Simulation summary

According to r2SCAN, ordered In0.5Al0.5P0.5Sb0.5 in Pmm2, No. 25 has a volume per atom of 27.1 Å³ per atom.

At the r2SCAN level, CoNiCuAl3 in P3m1 (+0.8% biaxial strain in the (11-20) plane) shows a volume per atom of 12.1 Å³ per atom.

According to HSE06, Ta3W2Ru in P4/mmm, No. 123 has a volume per atom of 16.4 Å³ per atom.

At the HSE06 level, NiAs-type BaO (-2% biaxial strain in the (11-20) plane) shows a volume per atom of 20.0 Å³ per atom.

At the r2SCAN+D3(BJ)-ATM level, laitakarite (Bi4Se3) shows a volume per atom of 30.8 Å³ per atom. Experiment gives it a volume of 30.08 Å³/atom (diffraction).

At the CHGNet 0.3.0 (machine-learned potential) level, ordered Sn0.125Si0.375Ge0.5 in P3m1, No. 156 (at 1.5 GPa) shows a volume per atom of 23.2 Å³ per atom.

According to r2SCAN, Y2FeZnC in P4/mmm has a volume per atom of 17.9 Å³ per atom.

According to LDA, ordered Mg0.8Zn0.2Se in R3m, No. 160 has a volume per atom of 25.0 Å³ per atom.

According to HSE06, InGa5N6 in P3m1, No. 156 has a volume per atom of 12.0 Å³ per atom.

According to r2SCAN, W3V in Cmcm, No. 63 has a volume per atom of 15.2 Å³ per atom.

According to LDA, ordered Mg0.25Zn0.75O in R-3m, No. 166 (at 2 GPa) has a volume per atom of 9.1 Å³ per atom.

According to r2SCAN, ReNi5 in P-62m, No. 189 has a volume per atom of 11.1 Å³ per atom.

According to EAM (force field), TiPt4Al in Cmmm, No. 65 (+3% biaxial strain in the (001) plane) (remark: doubtful: it relaxed to a cell whose proportions differ from the given one's by over 8%) has a volume per atom of 15.7 Å³ per atom.

According to r2SCAN-L, MgHfCoGa in F-43m has a volume per atom of 15.7 Å³ per atom.

At the r2SCAN level, Rh2AuGe in P4/mmm shows a volume per atom of 14.9 Å³ per atom.

At the r2SCAN level, RbI2 in I4/mmm, No. 139 shows a volume per atom of 50.6 Å³ per atom.

At the PBEsol level, ordered NaIn0.5Ga0.5H2 in Amm2, No. 38 shows a volume per atom of 15.8 Å³ per atom.

According to GFN1-xTB (tight binding), Ga4In2As5Sb in P3m1, No. 156 has a volume per atom of 25.6 Å³ per atom.

At the PET-OMAD-S (machine-learned potential) level, La6Tl3In in Pmm2 shows a volume per atom of 30.8 Å³ per atom.

At the r2SCAN+rVV10 level, Si3CGe2 in I-4m2, No. 119 (-1.2% uniaxial strain along [110]) shows a volume per atom of 16.9 Å³ per atom.

At the rigid-ion Morse (force field) level, SnO2 in C2/m shows a volume per atom of 13.9 Å³ per atom. Experiment gives SnO2 (P42/mnm) a volume of 11.92 Å³/atom (diffraction).

According to HSE06, In4N2PSb in Cm, No. 8 has a volume per atom of 22.1 Å³ per atom.

According to r2SCAN+SOC, ordered AlP0.2Sb0.8 in R3m, No. 160 has a volume per atom of 27.6 Å³ per atom.

According to rVV10, pyrophyllite dehydroxylate (Al2Si4O11) (+1.5% biaxial strain in the (001) plane) has a volume per atom of 13.5 Å³ per atom. When unstrained Al2Si4O11 (P-1) is measured, the volume is 13.02 Å³/atom (diffraction).